First-principles data

With HSE06, we obtain for VRh5 (Amm2, No. 38) a calculated electronic band gap of 0.00 eV.

Calculations on NaHF2(001) (Pnnm, No. 58) (film thickness 10.3 Å) with r2SCAN yield a calculated electronic band gap of 7.67 eV.

Calculations on Y3PtZn2(11-20) (P-3m1, No. 164) (film thickness 9.8 Å) with MS-B86bl yield a calculated electronic band gap of 0.00 eV.

Calculations on Mg4AsSe2I (I-4, No. 82) with r2SCAN yield a calculated electronic band gap of 2.46 eV.

With vdW-DF2, we obtain for Rb2GeClBr3 (Immm) a calculated electronic band gap of 1.73 eV.

With HSE06, we obtain for MgMo2Si2 (P4/mbm, No. 127) a calculated electronic band gap of 0.00 eV.

Calculations on Ag4TeO5 (I4/m) with HSE06 yield a calculated electronic band gap of 0.87 eV.

With PBEsol, we obtain for ScNbSi(001) (P4/nmm, No. 129) (film thickness 14.6 Å) a calculated electronic band gap of 0.00 eV.

With r2SCAN, we obtain for the (100) surface of Pt4Cu (I4/m) (9.1 Å film) a calculated electronic band gap of 0.00 eV.

Calculations on NiWO4 (P2_1/c, No. 14) with BEEF-vdW yield a calculated electronic band gap of 0.00 eV. Experimentally, NiWO4 (P2/c) has an optical gap of 3.0 eV (from a Tauc plot that assumes an indirect gap, at room temperature, by optical absorption, on a platelet of compacted powder).

Calculations on the (100) surface of B5As3Sb2 (C2) (7.8 Å film) with HSE06 yield a calculated electronic band gap of 0.67 eV.

Calculations on Y2PdGa(110) (Fm-3m, No. 225) (film thickness 12.4 Å) with PBEsol yield a calculated electronic band gap of 0.00 eV.

With HSE06, we obtain for Au2HgSiSSe3 (Cm, No. 8) a calculated electronic band gap of 1.15 eV.

Calculations on ordered Mg0.8Zn0.2Y(101) (P4/mmm, No. 123) (film thickness 10.8 Å) with LDA yield a calculated electronic band gap of 0.00 eV.

Calculations on LaVN2 (P3_121, No. 152) with HSE12s yield a calculated electronic band gap of 0.00 eV.

Calculations on ordered Mg0.25Cd0.5Hg0.25Te(11-20) (P3m1, No. 156) (film thickness 6.9 Å) with HSE06 yield a calculated electronic band gap of 2.43 eV.

Calculations on HgGa4As4S(11-20) (R3m, No. 160) (film thickness 8.0 Å) with HSE06 yield a calculated electronic band gap of 2.00 eV.

With HSE03, we obtain for La3AuAg3 (Imm2, No. 44) a calculated electronic band gap of 0.00 eV.

Calculations on PbMgSnSe3 (C2, No. 5) with mTASK yield a calculated electronic band gap of 1.17 eV.

Calculations on BeCd4Se5 (I-4, No. 82) with mTASK yield a calculated electronic band gap of 2.64 eV.

With HSE06, we obtain for BeCd4Se4S (I-4, No. 82) a calculated electronic band gap of 2.08 eV.

With HISS, we obtain for SiSe (Cmc2_1, No. 36) a calculated electronic band gap of 1.27 eV.

With HISS, we obtain for NaGeP(11-20) (P6_3mc, No. 186) (film thickness 5.4 Å) a calculated electronic band gap of 1.65 eV.

With PBEsol, we obtain for a (11-20)-oriented slab of NiAuSnSb (with a thickness of about 10 Å, orientation given in the ordered crystal's own axes) a calculated electronic band gap of 0.00 eV.

Calculations on Y2Pd2Au(100) (P4/mbm, No. 127) (film thickness 7.4 Å) with rMS-RPBEl yield a calculated electronic band gap of 0.00 eV.

Calculations on ordered Cd0.5Hg0.5Te (Fdd2, No. 43) with HSE06 yield a calculated electronic band gap of 0.71 eV.

With HSE06, we obtain for Al7P4As3 (R3, No. 146) a calculated electronic band gap of 2.20 eV.

Calculations on CoNi5 (P-6m2) with r2SCAN yield a calculated electronic band gap of 0.00 eV.

With HSE06, we obtain for the (10-10) surface of Au2SnSb (R-3m) (11.7 Å film) a calculated electronic band gap of 0.00 eV.

Calculations on ordered CaGa1.5Al0.5(010) (Cm, No. 8) (film thickness 9.0 Å) with OFR2 yield a calculated electronic band gap of 0.00 eV.

Calculations on 15R-ZnS with r2SCAN yield a calculated electronic band gap of 2.75 eV. Experimentally, ZnS (zincblende, F-43m) has a band gap of 3.66 eV (300 K, direct).

Calculations on Ti5MoRu4(101) (P4/mmm, No. 123) (film thickness 12.0 Å) with r2SCAN yield a calculated electronic band gap of 0.00 eV.